First-principles data

Crystal	Symmetry	System	Functional	Average volume per atom [Å^3/atom]	measured
Ge2STe	Cm, monoclinic	under 4 GPa	DFT (PBEsol)	21.2	-
SiGe	R-3m	-	DFT (LDA)	20.6	-
SnTiPb2O6	Pmm2, orthorhombic	ε_[100] = +0.5%, uniaxial	MACE-MPA-0 (machine-learned potential)	13.7	-
Al2Ga2PN3	Amm2, orthorhombic	ordered variant in Amm2	MACE-MPA-0 (machine-learned potential)	13.3	-
GeSi2	Cm, monoclinic	-0.75% (001) biaxial strain	PET-OMat-S (machine-learned potential)	21.2	-
Sc4Zr2Ni2In	Immm	-	DFT (PBE)	20.4	-
CrCuS2	R3m, rhombohedral	-1% (0001) biaxial strain	DFT (PBEsol)	15.5	unstrained CrCuS2 (R3m): volume 16.35 Å³/atom (300 K, diffraction)
B4Al2P5As	Pmm2, orthorhombic	-	DFT (r2SCAN)	14.7	-
Cd4SeSTe2	Pm	+1.2% biaxial strain in the (001) plane	DFT (PBEsol)	30.5	-
vacancy-ordered double perovskite Cs2SnCl6	Fm-3m	+2.4% biaxial strain in the (001) plane	vdW-DF-cx	31.8	unstrained Cs2SnCl6 (Fm-3m): volume 30.97 Å³/atom (diffraction)
Cs2ZrBr3I3	R3m	-	MACE-MPA-0 (machine-learned potential)	44.8	-
PbSn4GeTe6	C2/m, monoclinic	-	PET-OMAD-S (machine-learned potential)	30.5	-